Simulation summary

calcium lead hafnium oxide CaPbHf<sub>2</sub>O<sub>6</sub> (Pmm2) | SevenNet-l3i5 (machine-learned potential) | E<sub>f</sub> -2.93 eV/atom
TiPtS4 (P2/m) | MACE-MPA-0+D3(BJ) (machine-learned potential) | E<sub>f</sub> -0.83 eV/atom
yttrium gallium oxide Y<sub>3</sub>GaO<sub>6</sub> (R3) | r2SCAN (remark: doubtful: it includes the strain energy of another functional's geometry) | E<sub>f</sub> -3.38 eV/atom
TiS<sub>2</sub> (titanium(IV) sulfide) (P-3m1), [11-20] axis strained uniaxially by +2.25% | PBE+D3(BJ) | strain averaged over the two transverse directions -0.393 %
SiCl3 (C2/m), +4.5% shear strain between [010] and [100] | LDA | lowest optical-branch frequency at the BZ center (negative for an imaginary mode) 33.26 1/cm
PbB2CGe (Ima2) | MACE-MPA-0 (machine-learned potential) (remark: without LO-TO splitting) | highest optical phonon frequency at Γ 970 1/cm
ordered ZnS<sub>0.5</sub>Se<sub>0.5</sub> (R3m) | PBE (remark: doubtful) | average ε<sub>∞</sub> 6.633 | isotropically averaged refractive index n(λ → ∞) 2.575
FeAsI (Pmn2<sub>1</sub>) | PBE | CBM effective mass 1.52 m0
sodium titanium vanadium oxide NaTiV<sub>2</sub>O<sub>6</sub> (Cm) | rev-vdW-DF2 | magnetization M 0.30 Bohr magnetons per atom
Ti<sub>2</sub>Pt<sub>2</sub>GeSi (P-4m2) | r2SCAN | calculated smallest direct gap 1.093 eV
β-Ga2Se3 (Cc), -1.5% biaxial strain in the (100) plane | PBE | unit-cell parameter a 6.833 Å | lattice constant b 11.80 Å | cell parameter along the c axis 6.672 Å | calculated density 4.892 g/cm3 | mean nearest-neighbour distance 2.418 Å | shortest Se nearest-neighbour distance 2.375 Å; vs experiment: Ga2Se3 (Cc): a = 6.661, b = 11.652, c = 6.649 Å (X-ray powder diffraction, on the paper's own axes)
vacancy-ordered double perovskite Cs2PdI6, -2% uniaxial deformation along [110] | MACE-MPA-0 (machine-learned potential) (remark: without LO-TO splitting) | highest optical phonon frequency at Γ 183 1/cm
SiO<sub>2</sub> (silicon dioxide) (P1), (001) plane strained biaxially by -2% | PET-MAD-S 1.6 (machine-learned potential) | E<sub>strained</sub> − E<sub>unstrained</sub> 3.640 meV/atom | mean in-plane stress (negative in compression) -1.591 GPa
BiSbSe<sub>3</sub>, 2D sheet, +2.4% equibiaxial in-plane strain | r2SCAN | CBM effective mass 0.12 m0
Li<sub>3</sub>Cu<sub>5</sub> intermetallic (P3m1) | PET-OMat-S (machine-learned potential) | volume per atom 12.6 Å^3/atom
ordered Sn<sub>0.5</sub>Ge<sub>0.5</sub>Pb<sub>3</sub> (P-42m), (001) plane strained biaxially by -0.75% | r2SCAN | volume per atom 38.3 Å^3/atom
bct elemental silicon (I4/mmm) | GFN1-xTB (tight binding) | VRH shear modulus G 34.80 GPa | VRH Young's modulus 90.84 GPa | elastic tensor component C<sub>11</sub> 120.8 GPa | elastic tensor component C<sub>12</sub> 52.87 GPa | elastic tensor component C<sub>13</sub> 49.51 GPa | elastic tensor component C<sub>33</sub> 157.1 GPa; vs experiment: Si (Fd-3m): shear modulus 66.2 GPa; Si (phase not stated): Young's modulus 170 GPa (polycrystal, 298 K, polysilicon, uncertainty 10 GPa)
vacancy-ordered double perovskite potassium hexachlorotitanate(IV), [110] axis strained uniaxially by +1.6% | PBEsol (remark: doubtful) | hole effective mass (harmonic mean over directions) 1.386 m0
chalcopyrite magnesium silicon diphosphide (I-42d), +1.6% strain along [001], no Poisson relaxation | PBE | CBM effective mass 0.36 m0
manganese cobalt nickel phosphide Mn<sub>2</sub>CoNiP<sub>2</sub> (P2<sub>1</sub>/m) | SevenNet-0 (machine-learned potential) | volume per atom 11.3 Å^3/atom
6H-SiC (P63mc), +5.4% shear strain between [11-20] and [0001] | GFN1-xTB (tight binding) | hole effective mass (harmonic mean over directions) 0.921 m0 | E<sub>strained</sub> − E<sub>unstrained</sub> 11.94 meV/atom | σ<sub>shear</sub> 6.260 GPa; vs experiment: SiC (6H, P63mc): hole mass 1 m_e (p-type, Hall measurements)
LaAu3GaAl (P2/m) | PET-OMat-S (machine-learned potential) | VRH shear modulus G 35.57 GPa | VRH Young's modulus 95.09 GPa | Poisson's ratio (Voigt–Reuss–Hill average) 0.337 | polycrystalline P-wave velocity 3.575 km/s | transverse elastic wave velocity in the polycrystal 1.775 km/s | θ<sub>D</sub> from elastic constants 217.6 K
CsRbGa6 (Cm) | revPBE (remark: doubtful) | CBM effective mass 0.80 m0
lithium gold antimonide LiAu<sub>2</sub>Sb<sub>2</sub> (I4/mmm) | PBEsol | volume per atom 24.4 Å^3/atom